Simulation summary

Zr₄PdPt₃Si₄ (space group Pm)
functional: HSE06
calculated band gap: 0.0 eV

InGaAl₂O₆ (space group R3), R3 order with 88% unlike pairs
functional: r2SCAN
density: 5.706 g/cm³
mean distance to the nearest neighbour: 1.913 Å
lattice constant a: 5.019 Å
lattice constant c: 26.77 Å

MgCd₃Zn₃Se₇ (space group R3m), +1.5% biaxial strain in the (0001) plane
functional: LDA
hole mass (harmonic mean over directions): 0.245 m_e
energy relative to the unstrained cell: 3.428 meV/atom
mean in-plane stress, positive in tension: 1.446 GPa

RbBe2BO3F2 (space group R32), -2.4% biaxial strain in the (0001) plane
functional: PBEsol
volume: 12 Å³/atom
lab value: unstrained RbBe2BO3F2 (R32): volume 12.53 Å³/atom (293 K, diffraction)